First-principles data

Calculations on trigonal Ba2Bi3KO9 (#164) with r²SCAN yield a magnetic moment per atom of 0.00 μ_B/atom.

Calculations on tetragonal BeCu2HfTe4 (#111) with HSE yield a theoretical bandgap of 1.93 eV.

Calculations on inverse perovskite InLa3N with isotropic Eliashberg theory in PBEsol yield an isotropic Eliashberg T_c of 0.1 K.

Calculations on Heusler GaRu2Ti with linear response in PBEsol yield an electron-phonon coupling constant of 0.47.

With r²SCAN, we obtain for chalcopyrite AgAlS2 a volumetric mass density of 3.89 g/cc, an energy above the lowest-energy combination of other phases of -79 meV atom⁻¹ and an E_coh of 4.01 eV/atom. In the lab, it shows a density of 3.94 g/cm³ (chalcopyrite).

Calculations on rhombohedral Cl7GaSe (#160) with r2SCAN+D4 yield a volumetric mass density of 2.38 g/cc and an energy above the lowest-energy combination of other phases of 19 meV atom⁻¹.

With GGA-PBE, we obtain for hexagonal ordered Ba0.5Sr0.5Mg2 (#186) a V/N of 32.6 Å³/atom.

With r²SCAN, we obtain for BaBeGeO4 (Cm) a theoretical bandgap of 4.68 eV.

Calculations on cubic La3PSe3 (#221) with r²SCAN yield a clamped-ion permittivity ε_∞ computed with the r2SCAN functional of 8.18.

Calculations on rhombohedral AlO3Y (#167) with r²SCAN yield a V/N of 10.1 Å³/atom. When AlO3Y (P63/mmc) is measured, the volume is 12.34 Å³/atom (diffraction).

With r²SCAN, we obtain for orthorhombic AuCa2LiP2 (#62) a magnetic moment per atom of 0.00 μ_B/atom.

Calculations on tetragonal Ag2Ba3 (#139) with GGA-PBEsol yield an Allen–Dynes logarithmic average frequency of 6.1 meV, a clean-limit London penetration depth of 72 nm, a superconducting coherence length in the clean limit of 636 nm and a λ⟨ω²⟩ of 25 meV².

With r2SCAN+rVV10, we obtain for orthorhombic Br4CsIn (#62) a magnetic moment per atom of 0.00 μ_B/atom.

With HSE, we obtain for rhombohedral PbSnTe2 (#166) a theoretical minimum direct band gap of 0.66 eV.

Calculations on hexagonal As3CuMn2Sr2 (#194) with r²SCAN yield a magnetic moment per atom of 0.00 μ_B/atom.

With r2SCAN+rVV10, we obtain for orthorhombic BiCa2Te4Tl (#47) a magnetic moment per atom of 0.00 μ_B/atom.

Calculations on δ-H2Y (#225) with r²SCAN yield a twice the first moment of the Eliashberg function α²F(ω) in r2SCAN of 1249 meV² and an α²F-weighted log-average phonon energy from r2SCAN of 29.6 meV.

Calculations on Pd5InAl (P4/mmm) with GGA-PBEsol yield a square-wire resistivity ρ (w = 8 nm, T = 300 K) of 22.2 μΩ cm.

Calculations on trigonal Ga4O14P2Pb3 (#150) with r²SCAN yield a V/N of 13.3 Å³/atom.

Calculations on rhombohedral Ga6PbSi4 (#167) with r2SCAN, for the best-conducting or the mean polarisation yield a lowest plasmon energy for the most conductive or the average polarisation of 15.03 eV.

With r²SCAN, we obtain for orthorhombic GaPSi3 (#31) an energy above the lowest-energy combination of other phases of 15 meV atom⁻¹ and an E_coh of 4.24 eV/atom.

Calculations on trigonal Na2Nb2S3Te (#156) with HSE yield a theoretical minimum direct band gap of 0.90 eV.

With r2SCAN+rVV10, we obtain for cubic Ta2TiW (#225) a V/N of 16.9 Å³/atom.

Calculations on tetragonal AuI (#138) with r2SCAN+D4 yield a conduction-band effective mass of 0.51 m_0.

Calculations on RbKTe (P4/nmm) with DD-RSH-CAM with spin-orbit coupling yield a theoretical bandgap of 3.49 eV.

With r²SCAN, we obtain for orthorhombic Ge3InSr4 (#25) a formation energy from the elements of -0.69 eV/atom.

Calculations on cubic CIrY (#198) with isotropic Eliashberg theory in PBEsol yield an isotropic Eliashberg T_c of 1.4 K.

Calculations on rhombohedral CaCs2O6Se2 (#166) with r2SCAN+rVV10 yield a V/N of 18.8 Å³/atom.

With r2SCAN+D4, we obtain for monoclinic Br2Pt (#14) a magnetic moment per atom of 0.00 μ_B/atom.

With r²SCAN, we obtain for hexagonal PPaPt (#187) (element: Pt) an average screening-induced shift of the platinum 4f7/2 level of 0.70 eV.

Calculations on orthorhombic BBaBeP2 (#26) with r²SCAN yield a theoretical bandgap of 0.00 eV.

Calculations on Tl5BiO4 (P2/m) with optB86b-vdW yield a V/N of 21.0 Å³/atom.